Calculated properties

rhombohedral Mg₃N₈Si₄Zn in R3̄m by SevenNet-l3i5 (machine-learned potential) -> C44 80.45 GPa, Γ-point frequency of the computational cell's topmost phonon branch 774.7 1/cm, energy of mixing ΔE_mix (reference states: ZnSiN₂ and MgSiN₂, both in space group R3̄m) -10.28 meV atom⁻¹, ν_VRH 0.269, isotropic aggregate V_P 9.359 km/s, aggregate shear-wave velocity V_S 5.263 km/s
orthorhombic MoSi₆TaW in Fmm2, neutral point defect Va(Si) (next to 1 Mo, 5 Si, 3 Ta and 1 W), 27-site supercell by WC (remark: doubtful: the average over energy may be far from the value at the Fermi level itself, and can even change the other way) -> mean density of states in a window of roughly ±0.4 eV centred on E_F 0.369 states/eV per atom
HfPtSi in Pnma, Al substituting for Si, 1 in 8 by PBE -> a 6.604 Å, b-axis length 3.914 Å, c 7.589 Å, average bond length at the dopant site (9 nearest neighbors) 2.694 Å, lattice volume change on a per-atom basis 0.735 %
trigonal MoNbW in P3m1, neutral point defect Nb(W), 27-site supercell by PBEsol -> mean density of states in a window of roughly ±0.4 eV centred on E_F 0.516 states/eV per atom
4H-CGe, (0001) biaxial strain, ε_∥ = -2% by PBEsol -> a 3.157 Å, c 10.62 Å
SrHfO3 in Pnma, Sc substituting for Hf, 1 in 8 by PET-OMat-S (machine-learned potential) -> substitutional energy 1.88 eV
M'-type O₄TaY by MACE-MPA-0 (machine-learned potential) -> ΔH_f -3.43 eV per atom [experimental value: formation enthalpy = -2067 kJ/mol, or -3.571 eV/atom (M' monoclinic, powder, 298 K, oxide melt solution calorimetry with literature oxide enthalpies)]
cubic Ca₃Pb₁₂Sr in Im3̄m, neutral point defect Nᵢ, 32-site supercell by TPSS (remark: doubtful) -> mean density of states in a window of roughly ±0.4 eV centred on E_F 0.620 states/eV per atom
monoclinic Co₃Ni₃S₃Sn₄Te in Cm by LDA -> mean density of states in a window of roughly ±0.4 eV centred on E_F 0.663 states/eV per atom
NbVO5 in Cm, (010) surface, 7.4 Å film by r2SCAN+rVV10 -> valence band maximum below the vacuum level 7.30 eV
OSn, neutral point defect Va(Sn) in a sheet, 36-site supercell by LDA -> work function Φ 5.51 eV
monoclinic SSe₃Sn₂ in P2₁/m, nanosheet, 1-layer slab by LAK -> CBM depth below vacuum 5.02 eV
Ag3In2BiO6 in C2/m, (010) surface, 5.1 Å film by PBEsol -> surface formation energy 0.88 J/m²
BiSbSeTe2, sheet by r2SCAN (remark: doubtful) -> CBM depth below vacuum 4.45 eV
cubic AsGa, point defect Si(Ga), 1/16 substitution by PBEsol -> a 5.669 Å, average bond length at the dopant site (4 nearest neighbors) 2.407 Å, lattice volume change on a per-atom basis 0.373 %
monoclinic AlBGaIn₂Sb₅ in C2 by r2SCAN -> volume 28.9 Å³ per atom